First-principles data

Calculations on SnSi2O6 (space group C2, monoclinic) with DFT (PBEsol) (remark: doubtful) yield a hole mass (harmonic mean over directions) of 3.123 m_e.
With PET-OMat-S (machine-learned potential), we obtain for ordered In0.5Ga0.5As (space group P3m1, trigonal) ((0001) plane strained biaxially by -1%) a lowest optical phonon at the zone centre (negative if imaginary) of 44.09 cm⁻¹.
Calculations on ScTaO4 (space group Cmmm, orthorhombic) (using the AlTaO4 cell parameters) with WC yield a calculated smallest direct gap of 2.667 eV.
Calculations on BaSrZr2O6 (space group Pmm2, orthorhombic) with DFT (PBEsol) yield a calculated smallest direct gap of 3.482 eV.
Calculations on Cd3ZnSSe3 (space group Cm, monoclinic) ((001) plane strained biaxially by +3%) with PET-OMAD-S (machine-learned potential) yield an energy relative to the unstrained cell of 9.604 meV/atom and a mean in-plane stress, positive in tension of 1.969 GPa.
With PW91, we obtain for Co3NiSi8 (space group Cmmm, orthorhombic) a formation energy of -0.41 eV per atom.
With DFT (PBE), we obtain for In2TeS (space group Ima2) (+6.75% shear strain between [100] and [010]) (remark: doubtful: the gap is so narrow that the bands may be crossed or inverted) a calculated smallest direct gap of 0.130 eV.
Calculations on InAlSb2 (space group R3m) with r2SCAN+rVV10 (remark: doubtful: it includes the strain energy of another functional's geometry) yield an energy relative to the P-4m2 order of 7.244 meV/atom.
Calculations on Ru2FeNi (space group C2/m) (-2.4% biaxial strain in the (001) plane) with PW91 yield a density of states within about 0.2 eV of the Fermi level of 1.069 states/eV per atom, a mean Fermi velocity of 3.720 10⁵ m/s, a spin polarisation near the Fermi level of 2.68 % and a largest spin moment on one atom of 2.204 μB.
Calculations on marshite (CuI) with DFT-LDA (remark: doubtful) yield a mean electronic relative permittivity of 6.814. When it is measured, the electronic permittivity is 4.84.
Calculations on Si3GeSn2 (space group I-4m2) with DFT (PBE) yield a volume of 25.9 Å³ per atom.
Calculations on AlSb (space group F-43m) with PBE+D3(BJ) yield a calculated band gap of 1.22 eV. Experimentally, AlSb (F-43m) has a band gap of 1.58 eV (zincblende, 300 K).
Calculations on TiZn2 (space group P63/mmc, hexagonal) (uniaxially strained by -1.5% along [11-20], zero transverse strain) with DFT (PBE) yield a mean distance to the nearest neighbour of 2.610 Å, a shortest distance from Zn to its first shell of neighbours of 2.427 Å and a longest distance from Zn to its first shell of neighbours of 2.947 Å.
Calculations on ScLuTi2O6 (space group P-3m1) (+2.4% biaxial strain in the (10-10) plane, other dimensions held) with SevenNet-l3i5 (machine-learned potential) yield an energy relative to the unstrained cell of 16.08 meV/atom and a mean in-plane stress, positive in tension of 8.382 GPa.
Calculations on Nb2TiRe (space group P2/m, monoclinic) ((001) plane strained biaxially by +1.2%) with PET-OMAD-S (machine-learned potential) yield an energy relative to the unstrained cell of 3.642 meV/atom and a mean in-plane stress, positive in tension of 2.958 GPa.
With AM05+U, we obtain for Ba2FeNbO6 (space group P4/mmm, tetragonal) (remark: not the ground state) a density of states within about 0.2 eV of the Fermi level of 0.042 states/eV per atom, a spin polarisation near the Fermi level of 46.72 % and a largest spin moment on one atom of 4.257 μB.
With SCAN, we obtain for ScSr2TaO6 (space group Pmm2) (+1.5% uniaxial strain along [100]) a calculated smallest direct gap of 1.813 eV.
With rev-vdW-DF2, we obtain for rocksalt InN a density of states within about 0.2 eV of the Fermi level of 0.108 states/eV per atom.
With PBE+D3(BJ), we obtain for WS2 (space group P63/mmc, hexagonal) a calculated band gap of 0.87 eV. Experimentally, WS2 (P63/mmc) has a band gap of 1.4 eV (bulk, indirect).
Calculations on Ga4B3P7 (space group Cm, monoclinic) (uniaxially strained by +3% along [001], zero transverse strain) with DFT (PBE) yield a hole mass (harmonic mean over directions) of 0.273 m_e, an energy relative to the unstrained cell of 10.18 meV/atom and a uniaxial stress, positive in tension of 6.491 GPa.
Calculations on Ga5BAs6 (space group P3m1, trigonal) with DFT (PBEsol) yield a bulk modulus of 76 GPa.
With rev-vdW-DF2, we obtain for MoSSe (space group P3m1, trigonal) an elastic constant C44 of 12.86 GPa and a Poisson's ratio (Hill average) of 0.234.
With DFT (PBEsol), we obtain for trigonal Te (space group P3221, trigonal) a lowest optical phonon at the zone centre (negative if imaginary) of 80.22 cm⁻¹.
With DFT (PBEsol), we obtain for ordered Sn1.5Ge1.5N4 (space group R3, rhombohedral) a formation energy of 0.10 eV per atom.